{"compound": "MnO (manganese monoxide)", "space_group": "I4̄m2", "system": "(001) biaxial strain, ε = -1.5%", "method": "LDA", "computed band gap [eV]": 0.0, "lab value": "unstrained MnO (Fm-3m): band gap 3.9 eV"}
{"compound": "Pt₂SiSn", "space_group": "Pmc2₁", "method": "GGA-PBE", "formation energy [eV per atom]": -0.5}
{"compound": "InN₄Sc₂Y", "space_group": "I4/mmm", "system": "+2.25% shear deformation between [110] and [001]", "method": "GGA-PBEsol", "mean electron effective mass [electron masses]": 0.30}
{"compound": "Al₄CdO₈Zn", "space_group": "F4̄3m", "system": "under uniaxial strain of +3% in the [110] direction", "method": "LDA", "mean electron effective mass [electron masses]": 0.30}
{"compound": "tetradymite-type Sb₂SeTe₂", "system": "(0001) biaxial strain, ε = -0.8%", "method": "PET-OMat-S+D3(BJ) (machine-learned potential)", "lowest optical phonon at the zone centre (negative if imaginary) [cm⁻¹]": 46.95}
{"compound": "AsGa₄Sb₃", "space_group": "Cm", "method": "GGA-PBE", "density [g/cm³]": 5.249, "mean distance to the nearest neighbour [Å]": 2.598, "lattice constant a [Å]": 16.01, "lattice constant b [Å]": 4.311, "lattice constant c [Å]": 7.445, "β of the conventional cell [°]": 117.7}
{"compound": "HgSeTeZn", "space_group": "R3m", "method": "GGA-PBE", "volume [Å³ per atom]": 30}
{"compound": "purple plague (AuAl₂)", "method": "GGA-PBEsol", "bulk modulus [GPa]": 116}